We ran PET-OMat-S (machine-learned potential) on intermetallic Mn₃CuZn₄ (space group Cmmm) and found that its lowest optical phonon frequency at Γ (imaginary shown as negative) is 90.69 cm⁻¹.
When PbTiO₃ (lead titanium oxide) (space group Amm2) is calculated with PBE0, the calculated minimum vertical band gap is 4.424 eV.
When NaBaZrBiO₆ (space group F-43m) (-1.2% isotropic strain within the (001) plane) is calculated with PET-MAD-S 1.6+D3(BJ) (machine-learned potential), the strain energy is 4.902 meV/atom and the mean in-plane stress (negative in compression) is -4.601 GPa.
When CdMg₄O₅ (cadmium magnesium oxide) (space group I-4m2) (-1.6% isotropic strain within the (001) plane) is calculated with PBEsol, the strain energy is 1.754 meV/atom and the mean in-plane stress (negative in compression) is -1.367 GPa.
We ran PBEsol on FeZn (space group Pm-3m) (remark: without LO-TO splitting) and found that its top zone-centre optical mode is 276 cm⁻¹.
We ran PBE on delafossite CuInO₂ (space group R-3m) and found that its calculated VBM–CBM gap is 0.24 eV.
When CoNiSi₄ (cobalt nickel silicide) (space group P4/mmm) (under uniaxial strain of -1.6% in the [100] direction) is calculated with PBEsol, the c-axis lattice parameter is 5.391 Å, the crystallographic density Dx is 5.069 g cm⁻³, the mean nearest-neighbor separation is 2.293 Å, the shortest Co–X distance (X in the first shell) is 2.285 Å, the longest Co bond length in the first coordination shell is 2.297 Å and the mean transverse strain ε_trans is 0.477 %.
We ran r²SCAN on Cd₄HgTe₅ (cadmium mercury telluride) (space group Imm2) (under uniaxial strain of +0.5% in the [100] direction) and found that its longest Cd bond length in the first coordination shell is 2.843 Å and its mean transverse strain ε_trans is -0.168 %.
When stannite Cu₂HgGeS₄ (space group I-42m) is calculated with PBEsol, the volume per atom is 19.5 Å3/atom. When it is measured, the volume is 19.84 Å³/atom (diffraction).
When BaSrHf₂O₆ (barium strontium hafnium oxide) (space group P4/mmm) (-2% isotropic strain within the (001) plane) is calculated with GLLB-SC, the electron band mass is 0.55 m_e.
We ran bond-order (force field) on zinc-blende CdTe (space group F-43m) (+1% isotropic strain within the (111) plane) (remark: without LO-TO splitting) and found that its top zone-centre optical mode is 182 cm⁻¹. Experiment gives unstrained CdTe (F-43m) a highest zone-centre phonon of 141 cm⁻¹ (Raman scattering).
When Na5CoSO2 (space group P4/mmm) is calculated with PBE, the volume per atom is 19.1 Å3/atom. Measurements on it find a volume of 18.92 Å³/atom (diffraction).
When wurtzite HgTe is calculated with Stillinger-Weber (force field), the volume per atom is 33.7 Å3/atom. As measured, HgTe (F-43m) has a volume of 33.85 Å³/atom (diffraction).
When Zn3S2Se (space group Imm2) (-1% biaxial strain in the (010) plane) is calculated with PBEsol, the lattice parameter along the a axis is 3.816 Å, the unit-cell parameter b is 11.66 Å, the c-axis lattice parameter is 5.394 Å, the crystallographic density Dx is 4.695 g cm⁻³, the mean nearest-neighbor separation is 2.331 Å and the shortest Zn–X distance (X in the first shell) is 2.315 Å.
We ran PBE on intermetallic MnFe₇ (space group P2/m) and found that its formation energy from the elements is 0.02 eV atom⁻¹.
We ran r²SCAN on TaNbW₂C₂N₂ (space group Pmm2) (+3% isotropic strain within the (001) plane) and found that its electronic density of states near the Fermi level (within about 0.2 eV) is 0.068 states/eV per atom and its mean in-plane stress (negative in compression) is 23.02 GPa.
When wurtzite AlAs (space group P63mc) (+3.6% biaxial strain in the (10-10) plane) is calculated with PBEsol, the strain energy is 26.19 meV/atom and the mean in-plane stress (negative in compression) is 4.851 GPa.
We ran PBE on LaRu3Si2 (space group P6/mmm) (at 12 GPa) and found that its electronic density of states near the Fermi level (within about 0.2 eV) is 0.865 states/eV per atom.
We ran PBE on wurtzite CdS and found that its direction-averaged hole mass mh (harmonic mean) is 0.337 m_e. As measured, it has a hole mass of 0.8 m_e (wurtzite).
We ran PBE+D3(BJ) on InS (indium sulfide) (space group C2/m) (+3% isotropic strain within the (010) plane) and found that its lattice parameter along the a axis is 12.02 Å, its unit-cell parameter b is 3.899 Å, its c-axis lattice parameter is 4.370 Å, its crystallographic density Dx is 5.100 g cm⁻³, its mean nearest-neighbor separation is 2.595 Å and its shortest In–X distance (X in the first shell) is 2.595 Å. Experiment gives unstrained InS (Pnnm) a density of 5.18 g/cm³.
When YSc₂InN₄ (yttrium scandium indium nitride) (space group I4/mmm) ([110]–[001] shear strain: +2.25%) is calculated with HSEsol, the calculated minimum vertical band gap is 1.669 eV.
We ran HSE06@PBE on CdGeSb2Se5 (space group P3m1) (+0.5% biaxial strain in the (0001) plane) (remark: doubtful: the step to a band edge, which was taken from another method's bands, may not hold here) and found that its calculated VBM–CBM gap is 0.49 eV.
When TaRuSi (tantalum ruthenium silicide) (space group Ima2) (-1% isotropic strain within the (001) plane) is calculated with r²SCAN, the electronic density of states near the Fermi level (within about 0.4 eV) is 0.644 states/eV per atom, the strain energy is 3.762 meV/atom and the mean in-plane stress (negative in compression) is -4.077 GPa.
When HgMnTe₂ (mercury manganese telluride) (space group P-4m2) is calculated with SCAN, the magnetic moment per atom is 0.00 μB per atom.
We ran PBE on SnCaHf₂O₆ (tin calcium hafnium oxide) (space group Amm2) (remark: doubtful) and found that its electron band mass is 0.87 m_e.
We ran RPBE on LiV₂O₄ (lithium vanadium oxide) (space group Fd-3m) and found that its magnetic moment per atom is 0.41 μB per atom.
We ran PBE on B₂PN (space group P-4m2) (-2.4% isotropic strain within the (001) plane) and found that its calculated VBM–CBM gap is 0.46 eV.
We ran HSE06 on a sheet of BiSb3Se6 (remark: doubtful) and found that its CBM depth below vacuum is 3.83 eV.
We ran PBE on zinc-blende InP and found that its formation energy from the elements is -0.24 eV atom⁻¹. Experimentally, InP (F-43m) has a formation enthalpy of -75 kJ/mol (298 K, thermochemical tables).
When Y₁₀Ge₃Si₃ (space group P-62m) (under uniaxial strain of -2.25% in the [0001] direction) is calculated with PBE, the volume per atom is 24.5 Å3/atom.
When 24R-SiC is calculated with r²SCAN (remark: doubtful: it includes the strain energy of another functional's geometry), the formation energy from the elements is -0.36 eV atom⁻¹. Experiment gives SiC (β, cubic, F-43m) a formation enthalpy of -65.3 kJ/mol (298 K).
When WMoO6 (space group P4mm) (+0.75% biaxial strain in the (001) plane) is calculated with PET-MAD-S 1.6 (machine-learned potential), the volume per atom is 14.2 Å3/atom.